compound	space group	case	theory	remark	result	measured
Al<sub>2</sub>Cu<sub>2</sub>NiRh<sub>3</sub>	#42	-	DFT-PBEsol	-	density of states within about 0.4 eV of the Fermi level 0.814 states/eV per atom; energy of mixing from Ni2CuAl and Rh2CuAl in the Pmm2 structure 16.11 meV/atom	-
rock-salt ZrC	Fm-3m	neutral Zr vacancy, 32-atom cell	LDA (VWN)	-	density of states within about 0.4 eV of the Fermi level 0.270 states/eV per atom	-
AsBiInSb	#160	-	DFT-PBEsol	-	density of states within about 0.4 eV of the Fermi level 0.566 states/eV per atom	-
BaMn<sub>2</sub>P<sub>2</sub>	#139	-	DFT-r2SCAN	-	density of states within about 0.4 eV of the Fermi level 0.549 states/eV per atom; spin polarisation near the Fermi level -25.10 %; largest spin moment on one atom 1.784 μB	BaMn2P2 (ThCr2Si2-type tetragonal, I4/mmm): ordered moment = 4.2 μB (powder, for Mn, neutron diffraction)
PdSb2	Pa-3	-	DFT-PBEsol	-	density of states within about 0.4 eV of the Fermi level 0.339 states/eV per atom	-
MoN	#194	substitutional oxygen impurity at the nitrogen site (O<sub>N</sub>), 6.25% O substitution	DFT-r2SCAN	-	density of states within about 0.4 eV of the Fermi level 0.423 states/eV per atom	-
Ba<sub>3</sub>P	#162	substitutional lanthanum impurity at the barium site (La<sub>Ba</sub>), substituted fraction x = 1/18	r2SCAN+SOC	-	density of states within about 0.4 eV of the Fermi level 1.203 states/eV per atom	-
B<sub>2</sub>Ru	#59	substitutional nitrogen impurity at the boron site (N<sub>B</sub>), substituted fraction x = 1/16	DFT-PBEsol	-	density of states within about 0.4 eV of the Fermi level 0.266 states/eV per atom	-
CGeSn<sub>2</sub>	#115	-	LDA (VWN)	-	density of states within about 0.4 eV of the Fermi level 0.206 states/eV per atom	-
AlGaNP	#25	-	DFT-PBEsol	doubtful	density of states within about 0.4 eV of the Fermi level 0.057 states/eV per atom	-
ordered TiSe<sub>0.5</sub>S<sub>0.5</sub>	#44	neutral hydrogen interstitial (H<sub>i</sub>), simulation box of 32 atoms	DFT-r2SCAN	-	density of states within about 0.4 eV of the Fermi level 0.300 states/eV per atom	-
C<sub>4</sub>HfNb<sub>2</sub>Ta	#65	substitutional oxygen impurity at the carbon site (O<sub>C</sub>) (next to 2 Hf, 2 Nb and 2 Ta), 12.5% O substitution	LAK	-	density of states within about 0.4 eV of the Fermi level 0.266 states/eV per atom	-
ordered Sn<sub>0.5</sub>Ge<sub>0.5</sub>Se<sub>2</sub>	#164	-	vdW-DF	doubtful	density of states within about 0.4 eV of the Fermi level 0.201 states/eV per atom	-
Hf2Ta3C5	C2/m	P substituting for C (next to 6 Hf), 1 in 15	PW91	-	density of states within about 0.4 eV of the Fermi level 0.264 states/eV per atom	-
MnPtSb	#216	neutral platinum antisite on the antimony site (Pt<sub>Sb</sub>), simulation box of 24 atoms	optB88-vdW	-	density of states within about 0.4 eV of the Fermi level 0.438 states/eV per atom; spin polarisation near the Fermi level 12.18 %; net spin moment of the cell 32.11 μB; largest spin moment on one atom 3.840 μB	-
HfMoN<sub>2</sub>	#143	neutral molybdenum monovacancy (V<sub>Mo</sub>) (3-fold site), simulation box of 36 atoms	r2SCAN+rVV10	-	density of states within about 0.4 eV of the Fermi level 0.268 states/eV per atom	-
Ni3Zn	Pm-3m	-	SCAN	-	density of states within about 0.4 eV of the Fermi level 0.795 states/eV per atom; spin polarisation near the Fermi level -53.13 %; largest spin moment on one atom 0.512 μB	-
HfN<sub>3</sub>TiZr	#5	substitutional carbon impurity at the nitrogen site (C<sub>N</sub>) (site 2 of 3), substituted fraction x = 1/15	DFT (LDA)	-	density of states within about 0.4 eV of the Fermi level 0.379 states/eV per atom	-
CHf<sub>5</sub>N<sub>4</sub>	#166	neutral hydrogen interstitial (H<sub>i</sub>), simulation box of 30 atoms	DFT-PBEsol	-	density of states within about 0.4 eV of the Fermi level 0.256 states/eV per atom	-
O'3-NaNiO<sub>2</sub>	#12	substitutional nitrogen impurity at the oxygen site (N<sub>O</sub>), 25% N substitution	DFT-PBE	-	density of states within about 0.4 eV of the Fermi level 0.258 states/eV per atom; spin polarisation near the Fermi level 84.30 %; net spin moment of the cell 1.001 μB; largest spin moment on one atom 0.748 μB	-
Ge5C	P-1	neutral Ge vacancy (site 2 of 5), 24-atom cell	DFT-r2SCAN	-	density of states within about 0.4 eV of the Fermi level 0.209 states/eV per atom	-
CNNbTa	#25	substitutional boron impurity at the carbon site (B<sub>C</sub>) (next to 2 Nb and 4 Ta), substituted fraction x = 1/8	DFT-r2SCAN	-	density of states within about 0.4 eV of the Fermi level 0.539 states/eV per atom	-
Cu	#225	neutral vacancy (V<sub>Cu</sub>), simulation box of 27 atoms	DFT (LDA)	-	density of states within about 0.4 eV of the Fermi level 0.298 states/eV per atom	-
NaSn<sub>2</sub>	#12	neutral sodium self-interstitial (Na<sub>i</sub>), simulation box of 24 atoms	r2SCAN+SOC	-	density of states within about 0.4 eV of the Fermi level 0.188 states/eV per atom	-
ordered Si<sub>0.5</sub>Ge<sub>0.25</sub>Sn<sub>0.25</sub>	#160	substitutional bismuth impurity at the germanium site (Bi<sub>Ge</sub>), substituted fraction x = 1/7	DFT-PBE	doubtful	density of states within about 0.4 eV of the Fermi level 0.187 states/eV per atom	-
S<sub>3</sub>SeWZr	-	two-dimensional (2D) nanosheet	DFT-r2SCAN	-	density of states within about 0.4 eV of the Fermi level 0.428 states/eV per atom	-
Ti	#225	neutral boron interstitial (B<sub>i</sub>), simulation box of 27 atoms	DFT-PBEsol	-	density of states within about 0.4 eV of the Fermi level 1.477 states/eV per atom	-
Ga3AsSb2	P3m1	P substituting for Sb (site 2 of 2), 1 in 8	DFT-PBE	-	density of states within about 0.4 eV of the Fermi level 0.039 states/eV per atom	-
LiO<sub>2</sub>Ti	#123	substitutional nitrogen impurity at the oxygen site (N<sub>O</sub>) (next to 4 Li and 2 Ti), substituted fraction x = 1/16	DFT-PBEsol	-	density of states within about 0.4 eV of the Fermi level 0.262 states/eV per atom	-
N<sub>2</sub>NbTi	#25	-	WC	-	density of states within about 0.4 eV of the Fermi level 0.558 states/eV per atom	-
YBCO (YBa2Cu3O7)	-	In substituting for Cu (5-fold site), 8.33% In	DFT-r2SCAN	-	density of states within about 0.4 eV of the Fermi level 0.189 states/eV per atom	-
ordered W<sub>0.5</sub>Mo<sub>0.5</sub>Si<sub>2</sub>	#67	substitutional germanium impurity at the silicon site (Ge<sub>Si</sub>) (next to 1 Mo, 5 Si and 4 W), 12.5% Ge substitution	WC	-	density of states within about 0.4 eV of the Fermi level 0.138 states/eV per atom	-